crystal; symmetry; system; method; calculated lowest direct bandgap [eV]; measured
O5PbS2; P2_1/c; +3% biaxial strain in the (001) plane, other dimensions held; HSE06@PBE; 5.006; -
As3BiCa3P2Zn6; P31m; +1.6% uniaxial strain along [11-20]; DFT-PBE; 0.186; -
cubic barium metatitanate; Pm-3m; -2.4% biaxial strain in the (001) plane, other dimensions held; GW (G₀W₀@PBEsol); 3.348; unstrained BaTiO3 (Pm-3m): band gap = 3.41 eV (thermal gap from high-temperature equilibrium conductivity (above 600 C), conductivity minimum vs PO2)
Mg2N2Sr; P-3m1; -3.6% biaxial strain in the (0001) plane; DFT (LDA); 1.693; -
ZnGeN2 (zinc germanium dinitride); P2_1/c; -; HSE06@PBE; 2.772; ZnGeN2 (Pna21): band gap = 3.2 eV
CsKTeCl6; F-43m; -2% uniaxial strain along [110]; HSE06@PBE; 3.628; -
monoclinic disodium carbonate; -; +2% biaxial strain in the (010) plane, other dimensions held; HSE06@PBE; 5.873; -
CaF6MgRb2; Fm-3m; -; PBEsol+D3; 6.563; -
rhombohedral lanthanum gallium oxide; R-3c; +2.4% biaxial strain in the (0001) plane, other dimensions held; revTPSS; 2.964; unstrained LaGaO3 (orthorhombic perovskite, Pnma): band gap = 4.4 eV
GeHf3O8; C2; -; HSE03; 5.804; -
Si5Sn; P3m1; -; GW (G₀W₀@PBE); 0.904; -
LiNaNbO6Ta; R3; -; PBE0@PBE; 5.858; -
GeHf4O16Si2Sn; P-4m2; -0.8% uniaxial strain along [001]; DFT-PBEsol; 3.745; -
MgO2Zn; R3m; +2% biaxial strain in the (10-10) plane; PBE0@PBE; 3.923; MgO2Zn (alloy, P63mc): band gap = 4.5 eV (film)
4H-carborundum; -; +2% uniaxial strain along [11-20], other dimensions held; DFT-PBEsol; 3.213; unstrained SiC (3C, F-43m): smallest direct gap = 6.0 eV (298 K)
Ba2O9Sn3Sr; P4/mmm; -1.5% biaxial strain in the (001) plane; GLLB-SC; 3.925; -
TiPtS4; C2/m; on the lattice of ZrPtS4; r2SCAN+rVV10; 0.738; -
CdPbSSe; R3m; -; DFT-PBEsol; 0.836; -
AuI4Na3; R-3m; -; r2SCAN+D3(BJ)-ATM; 1.983; -
CdTe5Zn4; R3m; -; DFT (r2SCAN); 1.529; -
AlGaIn2O6; R3; -; DFT (r2SCAN); 3.019; -
rock-salt lithium chloride; Fm-3m; -; GW (G₀W₀@PBE); 9.081; band gap = 9.4 eV (NaCl structure)
Sr2AlTaO6; P4/mmm; at 6 GPa; DFT-PBEsol; 1.574; -
IMgPZn; P3m1; at 2 GPa; DFT-PBEsol; 0.843; -
InSe (indium(II) selenide); I4/mcm; on the lattice of InTe; revTPSS; 0.310; unstrained InSe (rhombohedral, R3m): smallest direct gap = 1.35 eV
Cd3Na2Te4; P-43m; -; PBE+D3(BJ); 1.027; -
GaAl2As3; P3m1; +2.4% biaxial strain in the (0001) plane, other dimensions held; GW (G₀W₀@PBE); 1.309; -
LaYO3; P3m1; +1.5% biaxial strain in the (10-10) plane; DFT-PBE; 4.415; -
Al8Se7S; Cm; -; hybrid DFT (HSE06); 1.935; -
AgAlSeTe; Cc; -2.4% biaxial strain in the (001) plane; HSE06@PBE; 1.970; -
AlNi2PTi2; R3m; on the lattice of Ti2Pt2AlP; DFT-PBEsol; 0.413; -
1T-hafnium(IV) selenide; -; -0.8% biaxial strain in the (0001) plane; GW (G₀W₀@PBE); 2.042; unstrained HfSe2 (1T, P-3m1): smallest direct gap = 2.02 eV (reflectivity)